Compound  Symmetry  System  Theory  Remark  Result  observed
SrInPb intermetallic  Pnma  -  PBEsol  -  mean atomic volume 30.9 A^3/atom  -
Sr2FeNbO6 (strontium iron niobium oxide)  P4/mmm  +1.5% biaxial strain parallel to (110)  PBEsol  -  magnetic moment per atom 0.38 μ_B/atom  -
pyrochlore Cd2Sb2O7  -  +3% uniaxial deformation along [001]  PBEsol  doubtful: the differences between the cells may be largely numerical noise or rounding  hole effective mass m_h* harmonically averaged over directions 2.594 m0  -
Ga6As3PSb2  P1  -1.5% biaxial strain in the (001) plane  PBEsol  -  electron effective mass 0.03 m0  -
Cr2F5  C2/c  -  LDA  -  maximum site-projected spin moment 3.872 μ_B  ordered moment 3.59 μB (for Cr, the larger of two sites', assigned to Cr²⁺, at 2 K, by neutron diffraction, on a powder)
RuCoNiAl intermetallic  F-43m  -  PET-OMat-S (machine-learned potential)  -  formation energy from the elements -0.17 eV atom⁻¹  -
alpha-MnTe  -  -  PBEsol  -  mean atomic volume 21.5 A^3/atom  volume 25.25 Å³/atom (diffraction)
VS2  P-3m1  +2.4% biaxial strain in the (0001) plane  PBE+D3(BJ)  -  N(E_F) 0.867 states/eV per atom; Fermi-surface average of v_F 2.878 10⁵ m/s; total energy per atom referenced to zero strain 11.85 meV/atom; avg. in-plane stress (+ = tension) 4.713 GPa  -
Pd3Co5Si8 (palladium cobalt silicide)  Cm  -  r2SCAN  -  DOS near E_F (about ±0.4 eV) 0.276 states/eV per atom  -
TiNb3Ru4 intermetallic  Cmmm  +2% uniaxial deformation along [100]  SevenNet-l3i5 (machine-learned potential)  -  mean atomic volume 15.7 A^3/atom  -
AlBN2  P3m1  +1.5% biaxial strain parallel to (0001)  PBEsol  -  strain perpendicular to the (0001) plane -0.548 %  -
HfTaO4  P4/mmm  -  PBEsol  -  mean atomic volume 10.3 A^3/atom  -
Fe2CoNiB2 (iron cobalt nickel boride)  Fmm2  -  PBE  -  magnetic moment per atom 0.84 μ_B/atom  -
ScInGaN3  Imm2  -1.2% biaxial strain in the (001) plane  PBEsol  -  total (electronic + ionic) dielectric constant 12.3  -
ZrNb3O8  Pmmm  -  MACE-MPA-0 (machine-learned potential)  -  formation energy from the elements -2.78 eV atom⁻¹  -
MnP-type FeP  -  +3.38% shear deformation between [010] and [001]  PBE  -  magnetic moment per atom 0.00 μ_B/atom  -
Ti2Ru3RhAl2 intermetallic  P4/mmm  +1% biaxial strain parallel to (001)  PBE  -  mean atomic volume 14.4 A^3/atom  -
HfTiTaN3 (hafnium titanium tantalum nitride)  P-3m1  -1.5% biaxial strain parallel to (0001)  LDA  doubtful  total energy per atom referenced to zero strain 7.600 meV/atom  -
YFe3 intermetallic  R-3m  +1.5% uniaxial deformation along [0001]  r2SCAN  -  a 5.174 Å; unit-cell parameter c 24.73 Å; density ρ 6.686 g/cm³; nearest-neighbor distance averaged over all atoms 2.614 Å; shortest center-to-vertex distance in the Y coordination polyhedron 2.987 Å; distance from Y to its farthest first-shell neighbor 3.511 Å  unstrained YFe3 (PuNi3 type, R-3m): a = 5.133, c = 24.6 Å
ordered PbHf0.5Ti0.5O3  I4mm  -  PBE  -  calculated band gap E_g 2.26 eV  -
Na2LiS3 (sodium lithium sulfide)  Amm2  under 1.5 GPa  PBE  doubtful  calculated band gap E_g 0.53 eV  -
NaVSe2  R-3m  -  LDA  -  magnetic moment per atom 0.50 μ_B/atom  -
CoAgCu6 intermetallic  P4/mmm  -3% biaxial strain in (001), no Poisson relaxation  PBEsol  -  magnetic moment per atom 0.14 μ_B/atom  -
HfIr2 intermetallic  Fd-3m  -  PET-OMat-S (machine-learned potential)  without LO-TO splitting  highest phonon wavenumber at q = 0 (without LO–TO splitting) 256 cm-1  -
RuWMo2  Fm-3m  -  PBE  -  calculated band gap E_g 0.00 eV  -
CdF2 (cadmium fluoride)  P4_2/mnm  -  PBE  -  total (electronic + ionic) dielectric constant 7.5  CdF2 (Fm-3m): static permittivity 8.33 (300 K, at 0.1-10 MHz)
LiNbSe3  C2/m  -  PBE  doubtful: it includes the strain energy of another functional's geometry  formation energy from the elements -0.78 eV atom⁻¹  -
B2 ZrRu  Pm-3m  -  SCAN  -  mean atomic volume 17.2 A^3/atom  volume 17.21 Å³/atom (diffraction)
SnSiGe2  Pm  -  PBE  -  mean atomic volume 25.7 A^3/atom  -
MgZnSe2  R-3m  +2% uniaxial strain along [0001], other dimensions held  PET-OMat-S (machine-learned potential)  -  lowest optical-branch frequency at the BZ center (negative for an imaginary mode) 32.00 cm-1  -
MoReTe4 (molybdenum rhenium telluride)  P-6m2  under 2 GPa  optB88-vdW  -  DOS near E_F (about ±0.2 eV) 0.661 states/eV per atom  -
ordered Ta0.5Nb0.5W  P2/m  -2% uniaxial deformation along [100]  PBEsol  -  mean atomic volume 16.4 A^3/atom  -